{"formula": "AsSI", "sg": "C2/m", "xc": "LDA", "remark": "without LO-TO splitting", "maximum zone-center phonon frequency (no LO-TO splitting) [1/cm]": 354}
{"formula": "ordered In0.25Ga0.75P0.25Sb0.75", "sg": "P3m1, No. 156", "case": "-3% uniaxial strain along [1-100]", "xc": "r2SCAN", "remark": "without LO-TO splitting", "maximum zone-center phonon frequency (no LO-TO splitting) [1/cm]": 321}
{"formula": "ordered Zn0.2Hg0.8Se", "sg": "I-4m2, No. 119", "xc": "r2SCAN", "remark": "without LO-TO splitting", "maximum zone-center phonon frequency (no LO-TO splitting) [1/cm]": 197}
{"formula": "TiCuZnCd", "sg": "Pmmm", "case": "on the lattice of TiCuZnAl", "xc": "r2SCAN", "remark": "without LO-TO splitting", "maximum zone-center phonon frequency (no LO-TO splitting) [1/cm]": 308}
{"formula": "Fe4HfSi3", "sg": "P4/mmm", "case": "-3% biaxial strain in the (001) plane", "xc": "r2SCAN", "remark": "without LO-TO splitting", "maximum zone-center phonon frequency (no LO-TO splitting) [1/cm]": 452}
{"formula": "Ba2HfS2Se2", "sg": "I4/mmm", "case": "+1.2% biaxial strain in the (001) plane", "xc": "rVV10+SOC", "remark": "without LO-TO splitting", "maximum zone-center phonon frequency (no LO-TO splitting) [1/cm]": 315}
{"formula": "Zr2WSi6", "sg": "C222, No. 21", "case": "on the lattice of Ta2WSi6", "xc": "PBEsol", "remark": "without LO-TO splitting", "maximum zone-center phonon frequency (no LO-TO splitting) [1/cm]": 449}
{"formula": "RuNO2F6", "sg": "Cmmm, No. 65", "xc": "rVV10", "remark": "without LO-TO splitting", "maximum zone-center phonon frequency (no LO-TO splitting) [1/cm]": 2316}
{"formula": "CoRh", "sg": "Amm2, No. 38", "case": "on the lattice of FeCo", "xc": "PBEsol", "remark": "without LO-TO splitting", "maximum zone-center phonon frequency (no LO-TO splitting) [1/cm]": 408}
{"formula": "silicon carbide (SiC)", "sg": "P-6m2, No. 187", "xc": "r2SCAN+rVV10", "remark": "without LO-TO splitting", "maximum zone-center phonon frequency (no LO-TO splitting) [1/cm]": 1025, "lab value": "SiC (3-layer polytype, F-43m): highest zone-centre phonon = 795 cm⁻¹ (Raman)"}
{"formula": "ordered Zn0.5Cd0.5AlI4", "sg": "P1, No. 1", "xc": "r2SCAN+D3(BJ)", "remark": "without LO-TO splitting", "maximum zone-center phonon frequency (no LO-TO splitting) [1/cm]": 384}
{"formula": "WPt3", "sg": "Pm-3m, No. 221", "xc": "PBEsol", "remark": "without LO-TO splitting", "maximum zone-center phonon frequency (no LO-TO splitting) [1/cm]": 162}
{"formula": "PtCu2", "sg": "Cmcm", "xc": "PET-OMat-S (machine-learned potential)", "remark": "without LO-TO splitting", "maximum zone-center phonon frequency (no LO-TO splitting) [1/cm]": 216}
{"formula": "ordered Cs0.5Rb0.5KSe", "sg": "P4mm, No. 99", "xc": "PET-MAD-S 1.6 (machine-learned potential)", "remark": "without LO-TO splitting", "maximum zone-center phonon frequency (no LO-TO splitting) [1/cm]": 154}
{"formula": "Rh2Ga2Ge", "sg": "P-3m1", "xc": "PBEsol", "remark": "without LO-TO splitting", "maximum zone-center phonon frequency (no LO-TO splitting) [1/cm]": 235}
{"formula": "Sr3GeO5", "sg": "P-43m, No. 215", "xc": "PBEsol", "remark": "without LO-TO splitting", "maximum zone-center phonon frequency (no LO-TO splitting) [1/cm]": 734}